DFT results

compound	space group	theory	remark	result	observed
rhombohedral BiMg₂FeO₆	R3	hybrid DFT (HSE06)	-	theoretical min. direct gap 2.51 eV; theoretical Eg (with SOC) 2.54 eV	-
rhombohedral sodium indate	R3̄m	hybrid DFT (HSE06)	-	theoretical min. direct gap 3.67 eV	band gap 3.9 eV (rhombohedral delafossite, powder, diffuse reflectance spectroscopy)
Th2S3-type titanium(III) oxide	-	hybrid DFT (HSE06)	-	theoretical min. direct gap 1.01 eV; mass density 5.37 g/cm3; decomposition energy (negative if stable) 81 meV atom⁻¹	Ti2O3 (corundum, R-3c): density 4486 kg/m³ (calculated density)
orthorhombic (CH₃NH₃)₂HgBr₄	Cmce	HSE06+D3	-	theoretical min. direct gap 2.63 eV; mass density 3.16 g/cm3; decomposition energy (negative if stable) 53 meV atom⁻¹	-
orthorhombic Tl₂BeCl₄	Pnma	hybrid DFT (HSE06)	-	theoretical min. direct gap 5.05 eV; theoretical Eg (with SOC) 4.63 eV	-
stannite copper zinc silicon sulfide	-	hybrid DFT (HSE06)	-	theoretical min. direct gap 2.53 eV; mass density 3.96 g/cm3; decomposition energy (negative if stable) 8 meV atom⁻¹	Cu2ZnSiS4 (wurtz-stannite, Pmn21): smallest direct gap 3.32 eV (300 K); Cu2ZnSiS4 (α, orthorhombic): density 3.964 g/cm³ (X-ray density)
monoclinic Cu₂HgSiTe₃S	Cm	hybrid DFT (HSE06)	-	theoretical min. direct gap 0.95 eV; mass density 6.17 g/cm3; decomposition energy (negative if stable) 44 meV atom⁻¹	-
monoclinic Ca₂LaTaO₆	Pc	r2SCANh	-	theoretical min. direct gap 5.67 eV; theoretical Eg (with SOC) 5.48 eV; mass density 6.07 g/cm3; decomposition energy (negative if stable) -10 meV atom⁻¹	-
monoclinic CuC₄N₂H₄Cl₂	C2/m	hybrid DFT (HSE06)	-	theoretical min. direct gap 3.36 eV	-
pyrochlore dysprosium stannate	-	hybrid DFT (HSE06)	4f levels left out	theoretical min. direct gap 4.54 eV	-
monoclinic sodium orthoantimonate	P2/c	r2SCANh	-	theoretical min. direct gap 4.05 eV; theoretical Eg (with SOC) 4.06 eV; mass density 4.40 g/cm3; decomposition energy (negative if stable) -96 meV atom⁻¹	-
monoclinic Mg₂Sn₂As₃P	C2	hybrid DFT (HSE06)	-	theoretical min. direct gap 1.44 eV; mass density 4.17 g/cm3; decomposition energy (negative if stable) 2 meV atom⁻¹	-
orthorhombic Ca₃Sn₂O₇	Cmc2₁	r2SCANh	-	theoretical min. direct gap 4.46 eV; mass density 5.03 g/cm3; decomposition energy (negative if stable) 24 meV atom⁻¹	-
tetragonal MgZn₃Se₄	I4̄2m	hybrid DFT (HSE06)	-	theoretical min. direct gap 2.62 eV; theoretical Eg (with SOC) 2.48 eV; mass density 4.65 g/cm3; decomposition energy (negative if stable) 10 meV atom⁻¹	-
monoclinic NaGaSi₂O₆	C2/c	hybrid DFT (HSE06)	-	theoretical min. direct gap 6.56 eV	-
manganese aluminate spinel	Fd3̄m	hybrid DFT (HSE06)	-	theoretical min. direct gap 4.61 eV; mass density 4.18 g/cm3; decomposition energy (negative if stable) -38 meV atom⁻¹	density 4.08 g/cm³ (spinel, X-ray density)
rhombohedral Ga₃O₃(PO₄)	R3m	r2SCANh	-	theoretical min. direct gap 5.26 eV; theoretical Eg (with SOC) 5.26 eV; mass density 4.85 g/cm3; decomposition energy (negative if stable) -3 meV atom⁻¹	density 4.843 g/cm³ (trigonal, calculated from X-ray cell)
rhombohedral GaAlAsP	R3m	hybrid DFT (HSE06)	-	theoretical min. direct gap 2.10 eV	-
trigonal HfH₂S	P3̄m1	hybrid DFT (HSE06)	-	theoretical min. direct gap 1.73 eV	-
monoclinic MgSb₄O₉	P2/c	hybrid DFT (HSE06)	-	theoretical min. direct gap 3.70 eV; mass density 5.87 g/cm3; decomposition energy (negative if stable) 114 meV atom⁻¹	-
orthorhombic Ga₅As₃Te₃	Pmm2	hybrid DFT (HSE06)	-	theoretical min. direct gap 0.25 eV	-
brookite TiO2	Pbca	DFT (r2SCAN)	-	theoretical min. direct gap 2.73 eV	band gap 3.23 eV (brookite)
tetragonal SrMg₂UN₄	I4̄2m	hybrid DFT (HSE06)	-	theoretical min. direct gap 1.66 eV	-
CsSmCdS3	Cmcm	hybrid DFT (HSE06)	4f levels left out	theoretical min. direct gap 3.67 eV	-
CsErTe2	R-3m	hybrid DFT (HSE06)	4f levels left out	theoretical min. direct gap 2.67 eV; theoretical Eg (with SOC) 1.60 eV	-
ilmenite magnesium titanate	-	hybrid DFT (HSE06)	-	theoretical min. direct gap 5.34 eV	band gap 3.7 eV (geikielite)
YPtF7	P21	r2SCAN0	-	theoretical min. direct gap 5.91 eV; mass density 5.50 g/cm3; decomposition energy (negative if stable) 10 meV atom⁻¹	-
Cs2Ca2Be3F12	P213	hybrid DFT (HSE06)	-	theoretical min. direct gap 9.43 eV	-
hexagonal CaSn₂P₂	P6₃/mmc	hybrid DFT (HSE06)	-	theoretical min. direct gap 1.61 eV	-
ferroelectric lithium tantalate	-	hybrid DFT (HSE06)	-	theoretical min. direct gap 5.44 eV; mass density 7.46 g/cm3; decomposition energy (negative if stable) -38 meV atom⁻¹	smallest direct gap 4.9 eV (298 K), density 7.428 g/cm³ (stoichiometric composition)
rhombohedral HgCd₄S₅	R3m	hybrid DFT (HSE06)	-	theoretical min. direct gap 1.54 eV; theoretical Eg (with SOC) 1.53 eV	-
KZnBe3F9	P-6c2	hybrid DFT (HSE06)	-	theoretical min. direct gap 8.84 eV	-